InAlPAs (Pmm2), ε_[001] = +0.5%, uniaxial; LDA; calculated band gap: 0.89 eV
MnAu2 (I4/mmm), (001) in-plane biaxial strain of +1.5%; GGA-PBEsol; calculated band gap: 0.00 eV
PbSi3C2Ge2 (Amm2); GGA-PBEsol; calculated band gap: 0.00 eV
SnMgSe2 (P4mm), at 3 GPa; HSE; calculated band gap: 0.00 eV
ZrSSe, free-standing 2D crystal, biaxial in-plane strain ε = +1.5%; HSE06@PBE; calculated band gap: 1.92 eV
NaBiTi2O6 (R3), at 4 GPa; HSEsol; calculated band gap: 3.77 eV [experiment: Bi0.5Na0.5TiO3 (rhombohedral perovskite, R3c) at ambient pressure: band gap 3.3 eV]
LaTi2AlO6 (Pmn21); r²SCAN; calculated band gap: 0.50 eV
ordered Hf0.25Ti0.75O2 (P2/m), (001) in-plane biaxial strain of -1.5%; GW (G₀W₀@PBEsol); calculated band gap: 3.56 eV
Ti3NiSi4 (Pm), (100) in-plane biaxial strain of -4.5%; GGA-PBEsol; calculated band gap: 0.00 eV
BaAg2SnS4 (I222), under biaxial strain of +1% in the (001) plane, other dimensions fixed; PBE0@PBE; calculated band gap: 2.10 eV [experiment: unstrained BaAg2SnS4 (orthorhombic, I222): band gap 1.77 eV (single crystal)]
zinc-blende CdS (F-43m), -1.5% biaxial strain in the (110) plane, other dimensions held; B3PW91; calculated band gap: 2.39 eV [experiment: unstrained CdS (sphalerite, F-43m): band gap 2.4 eV]
NaAg2PS4 (P-421m); HSE06@PBE; calculated band gap: 2.60 eV